Calculated properties

Co-Cu-Al compound Co$_2$CuAl$_4$ in R-3m, No. 166 | SevenNet-0 (machine-learned potential) (remark: without LO-TO splitting) | top optical phonon: 296 cm-1
Pt-Ni compound PtNi$_7$ in P-6m2, No. 187, +2.4% biaxial strain in (0001), no Poisson relaxation | DFT-PBEsol | theoretical band gap: 0.00 eV
UNi4Zn in F-43m, +1.6% biaxial strain in the (001) plane | DFT-r2SCAN | theoretical band gap: 0.00 eV
IrLaSbO$_6$ in P312, No. 149, under biaxial strain of -4.5% in the (0001) plane | DFT-r2SCAN | density of states within about 0.2 eV of the Fermi level: 0.545 states/eV per atom | spin polarisation near the Fermi level: -99.31 % | largest spin moment on one atom: 0.638 μB | energy relative to the unstrained cell: 47.99 meV/atom | mean in-plane stress, positive in tension: -12.00 GPa
Ag, under biaxial strain of -0.75% in the (111) plane | DFT-r2SCAN (remark: doubtful: the k-mesh, or the interpolation on it, may be too coarse) | volume: 17.1 Å³/atom; vs expt.: unstrained Ag (Fm-3m): volume = 17.05 Å³/atom (293 K, diffraction)
NbPt5Cu2 in I4/mmm | DFT-PBEsol (remark: doubtful: the average over energy may be far from the value at the Fermi level itself, and can even change the other way) | density of states within about 0.2 eV of the Fermi level: 0.477 states/eV per atom
cadmium gold fluoride (CdAuF$_5$) in P-1, No. 2, under biaxial strain of -1.5% in the (001) plane | DFT-HSE06 | theoretical smallest direct gap: 4.566 eV | hole mass (harmonic mean over directions): 1.995 m_e
CsCl-type CoSi in Pm-3m, No. 221, under biaxial strain of -1.5% in the (001) plane | DFT (LDA) | net moment: 0.17 μB/atom